Simulation summary

crystal, symmetry, system, functional, remark, result, lab value
NaTaNb12O33, No. 38, -, r2SCAN meta-GGA, -, bulk modulus K 75 GPa, -
TbNiRhAs2 (100) surface, No. 129, non-spin-polarized, r2SCAN meta-GGA, -, γ_surf 1.07 J/m², -
La3Th2Si3C, No. 193, -, r2SCAN meta-GGA, -, volume per atom 26.0 Å³/atom, -
Zr6NiSb2, No. 189, -, r2SCAN meta-GGA, -, bulk modulus K 121 GPa, -
Ga7AlP8, No. 216, -, r2SCAN+rVV10, -, volume per atom 20.1 Å³/atom, -
Li4Zn2GaVS8, C2, -, r2SCAN+rVV10, -, net magnetization 0.00 Bohr magnetons per atom, -
Sc10Zr5Ru10Ag9Si, I4, (001) surface, RPBE, "on the Ag4Si side of (001), next to Sc and Si", "Ea(H2(g) dissociative adsorption, RPBE) 0.64 eV; transition-state energy ETS for dissociative adsorption of H2 with the RPBE functional 0.64 eV", -
CaFe15ScGe7O32, No. 1, -, r2SCAN+U, -, volume per atom 11.0 Å³/atom, -
Ti3Ni2Si3, No. 63, -, r2SCAN meta-GGA, -, G 92 GPa; Young modulus 236 GPa, -
Sc4Al2N3 (0001) surface, No. 164, -, r2SCAN meta-GGA, -, γ_surf 1.14 J/m², -
Cs6Ga13Ge13As8, F-43m, -, r2SCAN+rVV10, -, G 45 GPa; Young modulus 105 GPa, -
GaAl(BO3)2, No. 13, -, r2SCAN meta-GGA, -, crystal density 4.32 g/cm3; ΔE vs. competing phases 4 meV per atom; cohesive energy (E_coh) 6.23 eV atom⁻¹, -
LuGeSe3, No. 148, -, HSE06+D3, -, net magnetization 0.00 Bohr magnetons per atom, -
Tl2TeO3, P-3, -, r2SCAN meta-GGA, -, net magnetization 0.00 Bohr magnetons per atom, -
YbOs2P2, No. 11, -, r2SCAN meta-GGA, the magnetic order is undecided, largest atomic magnetic moment 0.14 Bohr magnetons; magnetisation μ0M 0.02 T; abs((N_↑ − N_↓)/(N_↑ + N_↓)) at EF 44 %, -
RbIr2B2, No. 139, -, r2SCAN+rVV10, -, volume per atom 19.0 Å³/atom, -
K2BiS2, P21/c, -, r2SCAN+rVV10, -, crystal density 3.62 g/cm3; ΔE vs. competing phases 115 meV per atom; cohesive energy (E_coh) 3.07 eV atom⁻¹, -
thulium oxyselenide (Tm2O2Se), No. 164, -, r2SCAN meta-GGA, 4f moments left out, net magnetization 0.00 Bohr magnetons per atom, -
HgCdTeSe, No. 24, -, HSE06 hybrid DFT, -, computed energy gap 0.64 eV, -
KHgF3, No. 161, -, r2SCAN meta-GGA, -, net magnetization 0.00 Bohr magnetons per atom, -
Hf2CuGe2PS (001) surface, No. 129, -, the study of adsorption in HSE06 (starting from r2SCAN's structures), -, HSE06 adsorption energy of H 0.85 eV; energy of adsorption of CO from the Heyd–Scuseria–Ernzerhof (HSE06) functional -0.41 eV; HSE06 adsorption energy of H relative to that of CO 1.26 eV, -
KSbO3-type Bi3Ru3O11, -, -, r2SCAN meta-GGA, the magnetic order is undecided, net magnetization 0.04 Bohr magnetons per atom, -
Sb2SiO5, No. 14, -, r2SCAN meta-GGA, -, computed energy gap 3.53 eV, -
Cd5(SH)S4Cl, No. 31, -, r2SCAN+rVV10, -, crystal density 4.39 g/cm3; ΔE vs. competing phases 25 meV per atom; cohesive energy (E_coh) 2.91 eV atom⁻¹, -
calcium azide (Ca(N3)2), No. 70, -, r2SCAN meta-GGA, -, crystal density 2.24 g/cm3; ΔE vs. competing phases 86 meV per atom; cohesive energy (E_coh) 4.60 eV atom⁻¹, density 2.2 g/cm³
skutterudite Sn3Ir2Se3, R-3, -, r2SCAN+rVV10, -, volume per atom 22.7 Å³/atom, -
Sr2CuO2Cl, No. 166, -, r2SCAN meta-GGA, -, net magnetization 0.00 Bohr magnetons per atom, -
TiTaAl2, No. 59, -, r2SCAN meta-GGA, -, volume per atom 16.2 Å³/atom, -
Al7Ta16NbO48, No. 65, -, r2SCAN meta-GGA, -, bulk modulus K 257 GPa, -
Mn2FeRh4Sn, No. 59, -, r2SCAN meta-GGA, -, G 96 GPa; Young modulus 249 GPa, -
MgAl2S4, P-3m1, -, HSE06+D3, -, computed direct band gap 3.37 eV; crystal density 2.48 g/cm3, "MgAl2S4 (Pnma): optical gap 4.33 eV (at 13 K, by optical absorption, on a single crystal)"
SrMoN2, No. 194, -, r2SCAN meta-GGA, -, formation energy -0.78 eV atom⁻¹, -